Calculated properties

tetragonal SrZnCl4 (#88) | r²SCAN+D3(BJ)-ATM | calculated band gap 5.24 eV
BaPdAlGa (R3m) | SCAN+rVV10 | density of states within about 0.2 eV of the Fermi level 0.729 states/eV per atom | mean Fermi velocity 3.844 10⁵ m/s
monoclinic lutetium titanate (Lu2Ti2O7) (#12), +3% [001] uniaxial strain | PET-OMat-S (machine-learned potential) | lowest optical phonon at the zone centre (negative if imaginary) 99.37 cm⁻¹
HfV3C4 (Pm-3m) | LDA | longitudinal speed of sound in a polycrystal 8.475 km/s | transverse speed of sound in a polycrystal 5.114 km/s | elastic Debye temperature 796.4 K
alpha-sodium azide | PET-OMat-S (machine-learned potential) | volume 15.1 Å³/atom
monoclinic AgCuO2 (#12) | SOGGA | volume 11.5 Å³/atom; vs observed: AgCuO2 (R-3m): volume = 12.39 Å³/atom (diffraction)
monoclinic potassium tellurite (K2TeO3) (#9) | r2SCAN | transverse speed of sound in a polycrystal 1.909 km/s | elastic Debye temperature 233.5 K
hexagonal gallium telluride (#194), [11-20], [1-100] shear strain component = +5.4% | rVV10 | lowest optical phonon at the zone centre (negative if imaginary) 15.01 cm⁻¹
orthorhombic Mg3RhGa2 (#71), -1% [100] uniaxial strain | r2SCAN | longest distance from Rh to its first shell of neighbours 2.723 Å
orthorhombic Al2Ga2P2AsSb (#25) | PBEsol (remark: doubtful) | mean electronic relative permittivity 11.40 | long-wavelength refractive index (mean over directions) 3.377
K2I3Br (C2/m) | PBEsol | volume 49.5 Å³/atom
rhombohedral SrB2PtO6 (#148), +3% biaxial (11-20) strain at constant perpendicular cell length | LDA | calculated smallest direct gap 2.179 eV
tetragonal Nb4C3 (#139) | r2SCAN | volume 12.7 Å³/atom
triclinic Cd2SnPbGe2P2As2 (#1), +0.8% isotropic strain within the (100) plane | MACE-MPA-0 (machine-learned potential) | energy relative to the unstrained cell 0.469 meV/atom | mean in-plane stress, positive in tension 0.363 GPa
orthorhombic CaYIr2Ga (#44), [001], [100] shear strain component = +1.5% | PET-MAD-S 1.6 (machine-learned potential) (remark: without LO-TO splitting) | top optical phonon 229 cm-1
hexagonal MoAu3 (#194) | PBEsol | lowest optical phonon at the zone centre (negative if imaginary) -25.54 cm⁻¹